{"formula": "cubic ordered Sr0.5Ca0.5SnO3", "sg": "Fm-3m, No. 225", "case": "at 7.5 GPa", "xc": "revTPSS", "electron effective mass m* [mₑ]": 0.23}
{"formula": "rhombohedral InGaCuO4", "sg": "R3m, No. 160", "case": "-0.75% uniaxial strain parallel to [11-20]", "xc": "GGA-PBE", "unit-cell parameter a [angstrom]": 3.432, "lattice parameter c [angstrom]": 24.95, "density ρ [g/cm^3]": 6.146, "average nearest-neighbor distance ⟨dNN⟩ [angstrom]": 1.998, "minimum distance from Cu to its nearest neighbors [angstrom]": 1.993, "longest Cu bond length in the first coordination shell [angstrom]": 2.174}
{"formula": "tetragonal YCd4BiO4", "sg": "P4/mmm, No. 123", "xc": "r²SCAN", "Voigt–Reuss–Hill shear modulus [GPa]": 28.13, "polycrystalline Young's modulus (Hill) [GPa]": 75.72, "second-order elastic constant C11 [GPa]": 125.1, "second-order elastic constant C12 [GPa]": 86.69, "second-order elastic constant C13 [GPa]": 54.24, "second-order elastic constant C33 [GPa]": 108.2}
{"formula": "Cl", "case": "nanosheet", "xc": "DFT-LDA", "average nearest-neighbor distance ⟨dNN⟩ [angstrom]": 2.538, "out-of-plane distance between the outermost atoms [angstrom]": 3.634, "unit-cell parameter a [angstrom]": 3.477, "length of lattice vector b [angstrom]": 3.697, "Cl-site bond length averaged over the 3 nearest neighbours [angstrom]": 2.538}
{"formula": "Al2PAs", "sg": "R3m", "case": "at 0.5 GPa", "xc": "PET-MAD-S 1.6 (machine-learned potential)", "V/N [Å³ per atom]": 21.6}
{"formula": "orthorhombic HfTi2VO8", "sg": "Pmmm, No. 47", "xc": "PBE+U", "net magnetic moment μ [μB/atom]": 0.08}
{"formula": "SiGe", "sg": "P3m1", "case": "-1% uniaxial strain along [1-100]", "experiment": "Si0.5Ge0.5 (diamond-type random alloy, Fd-3m): highest zone-centre phonon = 490 cm⁻¹ (film, 300 K, Raman scattering)", "xc": "GFN1-xTB (tight binding)", "remark": "without LO-TO splitting", "highest phonon wavenumber at q = 0 (without LO–TO splitting) [cm-1]": 388}
{"formula": "GaB2N3", "sg": "Imm2", "xc": "rSCAN", "remark": "doubtful: it includes the strain energy of another functional's geometry", "formation energy per atom [eV/atom]": -0.92}
{"formula": "rhombohedral Bi2RuFeO6", "sg": "R3, No. 146", "case": "-0.8% uniaxial strain parallel to [0001]", "xc": "GGA-PBE", "remark": "doubtful", "average DOS within approximately ±0.2 eV of the Fermi level [states/eV per atom]": 0.729, "electron spin polarization in an energy window around EF [%]": 27.88, "E_strain [meV per atom]": -3.281}
{"formula": "rhombohedral In5NP2As2", "sg": "R3m, No. 160", "xc": "GGA-PBE", "V/N [Å³ per atom]": 25.5}
{"formula": "SnSi5C6", "sg": "C2", "case": "at 15 GPa", "xc": "GFN1-xTB (tight binding)", "remark": "doubtful", "electron effective mass m* [mₑ]": 0.42}
{"formula": "tetragonal LuTaO4", "sg": "P-4m2, No. 115", "xc": "MS2", "theoretical min. direct gap [eV]": 2.853}
{"formula": "gamma-Si3N4", "sg": "Fd-3m, No. 227", "case": "(001) biaxial strain, ε = +1.5%", "experiment": "unstrained Si3N4 (c (cubic), Fd-3m): band gap = 4.8 eV", "xc": "HSE06@PBE", "theoretical min. direct gap [eV]": 4.455}
{"formula": "rhombohedral ordered Sn0.5Ge0.2Si0.3", "sg": "R3m, No. 160", "case": "+3% [0001] uniaxial strain, lateral dimensions fixed", "xc": "GGA-PBE", "average nearest-neighbor distance ⟨dNN⟩ [angstrom]": 2.587, "minimum distance from Sn to its nearest neighbors [angstrom]": 2.657, "longest Sn bond length in the first coordination shell [angstrom]": 2.946}
{"formula": "orthorhombic ordered Mg0.5Zn0.5O", "sg": "Pmn21, No. 31", "case": "(001) biaxial strain, ε = +2%", "xc": "PBE+D3(BJ)", "electron effective mass m* [mₑ]": 0.28}
{"formula": "MnFe2Ni3", "sg": "C2/m", "case": "-1% biaxial strain in the (100) plane", "xc": "BLYP", "net magnetic moment μ [μB/atom]": 1.53}